monoclinic ordered Hf₀.₂₅Zr₀.₅Ti₀.₂₅Te₂ (No. 10) by r2SCAN+D3(BJ) -> lattice parameter along the a axis 6.687 Å, cell parameter along the b axis 7.863 Å, c-axis lattice parameter 6.815 Å
TiAl7 (Fm-3m) by r2SCAN -> lattice parameter along the a axis 7.979 Å
dolomite-type MnB₂SnO₆ by r2SCAN -> lattice parameter along the a axis 4.776 Å, c-axis lattice parameter 15.32 Å; vs observed: a = 4.781, c = 15.381 Å (diffraction)
monoclinic ZrTl₂S₃ (No. 11) by r2SCAN+rVV10 -> lattice parameter along the a axis 7.897 Å, cell parameter along the b axis 3.772 Å, c-axis lattice parameter 10.27 Å; vs observed: a = 7.916, b = 3.765, c = 10.275 Å (on the paper's own axes)
rhombohedral TlSr₂NaCl₆ (No. 146), Sc dopant on a Sr site (site 2 of 2), on 1 of 8 sublattice sites by r2SCAN -> lattice parameter along the a axis 7.397 Å, c-axis lattice parameter 19.54 Å, average distance from the dopant site to its 6 nearest neighbors 2.642 Å, volumetric strain based on volume per atom -2.446 %
hcp Al (No. 194), substitutional Li impurity, 6.25% Li doping by r2SCAN -> lattice parameter along the a axis 2.812 Å, c-axis lattice parameter 4.647 Å, average distance from the dopant site to its 12 nearest neighbors 2.819 Å, volumetric strain based on volume per atom -0.289 %
trigonal ordered In₀.₈₇₅Al₀.₁₂₅As₀.₃₇₅Sb₀.₆₂₅ (No. 156) by r2SCAN -> lattice parameter along the a axis 4.471 Å, c-axis lattice parameter 29.49 Å
trigonal U₂AsN₂ (No. 164) by PBEsol -> lattice parameter along the a axis 3.776 Å, c-axis lattice parameter 6.643 Å; vs observed: a = 3.83, c = 6.739 Å (Ce2O2S type, neutron diffraction)
trigonal Al₃Ga₅N₅P₃ (No. 156) by r2SCAN -> lattice parameter along the a axis 3.400 Å, c-axis lattice parameter 22.57 Å
trigonal VNb₄TaC₃ (No. 156), O dopant on a C site (next to 3 Nb and 3 V), on 1 of 12 sublattice sites by r2SCAN -> lattice parameter along the a axis 3.100 Å, c-axis lattice parameter 14.62 Å, average distance from the dopant site to its 6 nearest neighbors 2.155 Å, volumetric strain based on volume per atom -0.204 %
hexagonal Co₃Rh (No. 194) by r2SCAN -> lattice parameter along the a axis 5.130 Å, c-axis lattice parameter 4.088 Å
Ag2Ga2STe3 (C2) by r2SCAN -> lattice parameter along the a axis 13.03 Å, cell parameter along the b axis 6.287 Å, c-axis lattice parameter 6.143 Å
cubic In₂Ni₆C (No. 225) by r2SCAN -> lattice parameter along the a axis 7.519 Å
antiferroelectric NaCN, O dopant on a N site, on 1 of 16 sublattice sites by r2SCAN -> lattice parameter along the a axis 3.600 Å, cell parameter along the b axis 5.410 Å, c-axis lattice parameter 4.838 Å, average distance from the dopant site to its nearest neighbor 1.216 Å, volumetric strain based on volume per atom -0.159 %
trigonal Sn₅Ge₇ (No. 143), In dopant on a Sn site (next to 1 Ge and 3 Sn), on 1 of 15 sublattice sites by r2SCAN -> lattice parameter along the a axis 7.362 Å, c-axis lattice parameter 7.083 Å, average distance from the dopant site to its 4 nearest neighbors 2.715 Å, volumetric strain based on volume per atom -0.204 %
trigonal Ni₇Co₂ (No. 162) by r2SCAN -> lattice parameter along the a axis 4.257 Å, c-axis lattice parameter 6.047 Å, ρ 9.249 g/cm³, average nearest-neighbor distance ⟨dNN⟩ 2.452 Å, closest atom–atom distance 2.450 Å
orthorhombic NiFeCoO₄ (No. 74) by PBEsol (remark: doubtful) -> lattice parameter along the a axis 5.673 Å, cell parameter along the b axis 5.717 Å, c-axis lattice parameter 8.123 Å
Mn₂TiS₆, 2D slab by r2SCAN -> lattice parameter along the a axis 3.384 Å, cell parameter along the b axis 17.45 Å, thickness t measured between outermost atomic centres 2.795 Å
monoclinic HgCd₅S₃Se₃ (No. 8) by r2SCAN -> lattice parameter along the a axis 15.70 Å, cell parameter along the b axis 4.257 Å, c-axis lattice parameter 10.12 Å
tetragonal Ba₃SbClBr₂ (No. 123) by HSE06 -> lattice parameter along the a axis 6.715 Å, c-axis lattice parameter 6.803 Å, ρ 3.946 g/cm³, average nearest-neighbor distance ⟨dNN⟩ 3.358 Å, average distance d_avg from Sb to the 6 nearest atoms 3.372 Å
orthorhombic ordered SrZn₂In₀.₅Al₁.₅ (No. 21), Ga dopant on a Zn site (site 2 of 3), on 1 of 12 sublattice sites by r2SCAN -> lattice parameter along the a axis 6.180 Å, cell parameter along the b axis 6.187 Å, c-axis lattice parameter 11.20 Å, average distance from the dopant site to its 4 nearest neighbors 2.625 Å, volumetric strain based on volume per atom 0.090 %
triclinic ordered Mg₀.₇₅Zn₀.₂₅Ga (No. 2) by r2SCAN -> lattice parameter along the a axis 3.097 Å, cell parameter along the b axis 5.520 Å, c-axis lattice parameter 9.247 Å
rhombohedral Na₃TeF (No. 166), Se dopant on a Te site, on 1 of 7 sublattice sites by r2SCAN -> lattice parameter along the a axis 6.545 Å, c-axis lattice parameter 8.025 Å, average distance from the dopant site to its 12 nearest neighbors 3.218 Å, volumetric strain based on volume per atom -1.819 %
hexagonal NbSe₂ (No. 194), Ca dopant on a Nb site (site 2 of 2), on 1 of 12 sublattice sites by r2SCAN+rVV10 -> lattice parameter along the a axis 3.535 Å, c-axis lattice parameter 25.02 Å, average distance from the dopant site to its 6 nearest neighbors 2.830 Å, volumetric strain based on volume per atom 2.908 %